HfZrTi2Si4 (No. 6)
functional: DFT (PBEsol)
volume: 16 A^3/atom

PbHgSe2 (No. 160)
functional: HSE06@PBE
theoretical VBM–CBM gap: 1.0 eV

CoNi4Cu5 (No. 187)
functional: LDA (VWN)
remark: doubtful
electronic density of states near the Fermi level (within about 0.2 eV): 1.137 states/eV per atom

EuB6 (No. 221)
functional: r2SCAN meta-GGA
volume: 10 A^3/atom
lab value: volume = 10.51 Å³/atom (diffraction)

ScB4P5 (No. 160)
functional: DFT (PBEsol)
electronic density of states near the Fermi level (within about 0.2 eV): 0.345 states/eV per atom

MoSSe (P3m1), +1% biaxial strain in the (0001) plane
functional: HSE06@PBE
theoretical minimum direct band gap: 1.051 eV

δ-WN (No. 187), -1.5% biaxial strain in the (0001) plane
functional: DFT (PBEsol)
electronic density of states near the Fermi level (within about 0.2 eV): 0.495 states/eV per atom
average Fermi velocity: 7.369 10⁵ m/s
strain energy: 9.157 meV/atom
half-trace of the in-plane stress tensor (compression negative): -10.08 GPa

α-LiAlO2
functional: DFT (PBE)
a-axis lattice constant: 2.830 angstrom
lattice parameter c: 14.36 angstrom
calculated density: 3.298 g/cm^3
mean nearest-neighbour (NN) spacing: 1.981 angstrom
minimum distance from Al to its nearest neighbors: 1.932 angstrom
maximum distance from Al to its first-shell neighbors: 1.932 angstrom
lab value: a = 2.799, c = 14.18 Å (α), density = 3.4 g/cm³ (α, theoretical density)